When orthorhombic Ni4PtFe5 [No. 47] is calculated with DFT-r2SCAN, the net magnetization is 1.78 Bohr magnetons per atom.
When a (010) slab of monoclinic ordered Cd0.75Zn0.25S0.5Se0.5 [No. 8] (8.4 Å film) is calculated with CHGNet 0.3.0 (machine-learned potential), the E_surf is 0.18 J/m^2.
When a (100) slab of tetragonal CdSrGeTe4 [No. 111] (12.6 Å film) is calculated with PBEsol+D3 (remark: doubtful: it includes the strain energy of another functional's geometry), the E_surf is 0.40 J/m^2.
We ran PBEsol+D3(BJ) on monoclinic Al3Ga2In3P3N5 [No. 8] (remark: doubtful: it includes the strain energy of another functional's geometry) and found that its mixing energy relative to In3Ga2Al3P8 and In3Ga2Al3N8 in the Cm structure is 197.4 meV atom⁻¹.
We ran DFT-PBE on an atomically thin sheet of As2Se3 and found that its IP is 5.09 eV.
When a (10-10) slab of trigonal Zr2HfN3 [No. 164] (8.3 Å film) is calculated with DFT-PBEsol, the E_surf is 2.84 J/m^2.
We ran GFN1-xTB (tight binding) on a gallium dopant on a silicon site (site 3 of 3) in tetragonal Si5CGe4 [No. 119] (20% Ga) and found that its D(E) averaged from about 0.4 eV below to about 0.4 eV above E_F is 0.214 states/eV per atom.
When a sheet of 1T-PtSe2 [P-3m1] (2 layers) is calculated with LDA+SOC, the IP is 5.02 eV.
We ran PBE+D3(BJ) on a (11-20) slab of trigonal Al2NP [No. 156] (5.2 Å film) and found that its IP is 5.36 eV.
We ran DFT-PBE on orthorhombic Y2O3 [No. 60] and found that its calculated E_g^dir is 4.342 eV. Experimentally, Y2O3 (Ia-3) has a band gap of 5.6 eV (approximate value).
When a (11-20) slab of CuPt-ordered InAs0.5Sb0.5 (4.5 Å film) is calculated with DFT-PBEsol, the calculated bandgap energy is 1.25 eV. In experiments on InAs0.5Sb0.5 (alloy, zinc blende, F-43m), the band gap is 0.11 eV (film, 5 K, magneto-infrared transmission).
We ran optB88-vdW on monoclinic Nb6BC3 [No. 5] and found that its D(E) averaged from about 0.4 eV below to about 0.4 eV above E_F is 0.420 states/eV per atom.
When a neutral Al vacancy (next to 4 Al and 2 Au) in Hf4AuAgAl6 [C2/m] (36-atom cell, from the pure elements) is calculated with DFT-PBEsol, the E_form is 2.44 eV.
When a (111) slab of cubic In3La [No. 221] (11.1 Å film) is calculated with PBE+D3(BJ), the calculated bandgap energy is 0.00 eV. Measurements on bulk In3La (Pm-3m) find a band gap of 0 eV (a metal, no gap).
We ran DFT-PBE on a (010) slab of monoclinic ordered Ge0.5Si0.5O2 [No. 14] (8.7 Å film) and found that its average nearest-neighbor distance is 1.775 Å, its slab thickness d between the centres of the outermost atoms is 8.448 Å and its shortest interatomic distance d_min is 1.714 Å.
When GdY2Fe9 [R3m] is calculated with DFT-PBE, the volume per atom is 15.2 Å^3/atom.
We ran DFT-r2SCAN on tetragonal Ru2ThGe2 [No. 139] and found that its volume per atom is 18.2 Å^3/atom.
We ran PBE+D3(BJ) on an atomically thin sheet of tetragonal ordered CuS0.5Te0.5 [No. 99] (4 layers) and found that its average nearest-neighbor distance is 2.373 Å, its out-of-plane distance between the outermost atoms is 19.57 Å and its average interlayer distance d is 5.441 Å.
When rhombohedral Co2Fe3 [No. 166] is calculated with BLYP (remark: doubtful: it includes the strain energy of another functional's geometry), the heat of formation is -0.02 eV atom⁻¹.
When monoclinic ordered AgPTe0.5S2.5 [No. 8] is calculated with DFT-PBE, the hole conductivity effective mass (directional harmonic mean) is 1.086 mₑ.
When a (110) slab of tetragonal Pb4InTe5 [No. 139] (6.4 Å film) is calculated with PET-OMat-S (machine-learned potential), the E_surf is 0.09 J/m^2.
When orthorhombic SnSi2 [No. 74] is calculated with DFT-r2SCAN, the volume per atom is 24.5 Å^3/atom.
When trigonal GeSi2 [No. 164] (under +1% of biaxial strain in the (0001) plane ({111} on the underlying cubic axes)) is calculated with GFN1-xTB (tight binding), the calculated maximum bandgap in the neighbourhood of the Fermi energy is 0.232 eV and the calculated electronic gap between occupied and empty levels is 0.232 eV.
When a neutral vacant arsenic site (site 3 of 5) in triclinic ordered Ga0.6Al0.4As [No. 1] (30-atom cell) is calculated with DFT-PBEsol (remark: doubtful: the moment doesn't fit the electron count, so bands are partly filled on this k-mesh), the total spin magnetic moment of the cell is 0.778 Bohr magnetons and the largest local spin magnetic moment μ_spin is 0.057 Bohr magnetons.
When rock-salt ZnO [No. 225] is calculated with MACE-MPA-0 (machine-learned potential), the volume per atom is 10.2 Å^3/atom. As measured, ZnO (P63mc) has a volume of 11.80 Å³/atom (diffraction).
We ran DFT-r2SCAN on a (010) slab of orthorhombic AlIn2PAs2 [No. 44] (18.7 Å film) and found that its E_surf is 0.61 J/m^2.
When N substituting for O (next to 1 Cr and 2 Nb) in CrNbO4 [I-4m2] (12.5% N) is calculated with DFT-r2SCAN, the a-axis length is 3.835 Å, the unit cell dimension c is 9.700 Å, the ⟨d⟩ from the doped site to its 3 NNs is 1.934 Å and the lattice volume change on a per-atom basis is -0.869 %.
We ran r2SCAN+D3(BJ) on trigonal ZrHf2S6 [No. 164] and found that its a-axis length is 3.644 Å and its unit cell dimension c is 17.60 Å.
We ran DFT-PBEsol on an oxygen dopant on a nitrogen site in hexagonal Na2NBr [No. 187] (1 in 8) and found that its ΔE_sub is -1.76 eV.
When a neutral vacant tungsten site (site 1 of 3) in trigonal ordered W0.75Mo0.25S0.25Se1.75 [No. 156] (36-atom cell, from the pure elements) is calculated with PET-OMat-S+D3(BJ) (machine-learned potential), the E_form is 4.26 eV.
We ran DFT (LDA) on a neutral Li interstitial in Y2ScAlO6 [P-6m2] (30-atom cell) and found that its calculated maximum bandgap in the neighbourhood of the Fermi energy is 3.259 eV and its calculated electronic gap between occupied and empty levels is 0.000 eV.
When monoclinic Mo2W [No. 12] is calculated with DFT-r2SCAN, the D(E) averaged from about 0.2 eV below to about 0.2 eV above E_F is 0.485 states/eV per atom.